Calculated properties

Experiment gives TiAl (P4/mmm) a formation enthalpy of -72.7 kJ/mol. According to DFT-r2SCAN, gamma titanium aluminide has an energy of formation of -0.45 eV per atom.
When CuCN (phase not stated) is measured, the formation enthalpy is 96.2 kJ/mol, or 0.332 eV/atom (298 K). According to DFT-HSE06, CuCN in P63mc has an energy of formation of 0.49 eV per atom.
At the r2SCAN+D4 level, (C2N2SCl2)(Cl2) in #2 shows a volume of 21.8 Å³ per atom.
According to DFT-HSE06, the lutetium silver mercury fluoride LuAgHgF6 in #174 has a calculated least direct gap of 3.31 eV, a density of 8.55 g/cm³ and an energy above competing phases of 9 meV/atom.
Experimentally, WSb2O6 (P-1) has a volume of 14.04 Å³/atom (295 K, diffraction). According to DFT-HSE06, WSb2O6 in #7 has a volume of 14.5 Å³ per atom.
According to DFT-r2SCAN, the copper magnesium titanium oxide Cu2MgTiO4 in #15 has a net moment of 0.00 μB per atom.
According to DFT-r2SCAN, CuMnO2 in C2/m has an energy of formation of -1.50 eV per atom.
At the DFT-HSE06 level, the cesium lanthanum yttrium chloride Cs2La3YCl14 in #63 shows a calculated band gap of 5.43 eV.
At the DFT-PBE level, YAlHfO5 in C2/c shows a net moment of 0.00 μB per atom.
At the DFT-r2SCAN level, TaWOs intermetallic in #107 shows a density of 19.21 g/cm³, a cohesive energy of 8.04 eV/atom and a states at Fermi level of 0.71 per eV per atom.
According to DFT-r2SCAN, Mn2IrGe in I4/mmm has a largest atomic moment of 3.70 μB, a magnetisation of 0.00 T, a size of the spin polarisation at Fermi level of 0.0 % and a lead of parallel spins over the best other order of -135.3 meV per magnetic atom.
According to DFT-PBE, the titanium tantalum vanadium boride TiTaVB6 in #183 has an energy of formation of -0.83 eV per atom.
According to DFT-r2SCAN, the barium strontium tungsten oxide BaSr2WO6 in #82 has an energy of formation of -2.97 eV per atom.
According to G₀W₀@HSE06, MnB2O4 in I-4 (start: HSE06) has a band gap by G0W0 from HSE06 of 7.62 eV, a least direct gap within one spin by G0W0 from HSE06 of 8.28 eV, a splitting of the conduction edge between the spins by G0W0 from HSE06 of 0.00 eV and a splitting of the valence edge between the spins by G0W0 from HSE06 of 0.00 eV.
At the DFT-r2SCAN level, the rubidium bismuth fluoride RbBi2F7 in #1 shows a volume of 17.8 Å³ per atom.
According to r2SCAN+rVV10, half-Heusler ScPdBi has a density of 8.95 g/cm³, an energy above competing phases of -142 meV/atom and a cohesive energy of 4.65 eV/atom.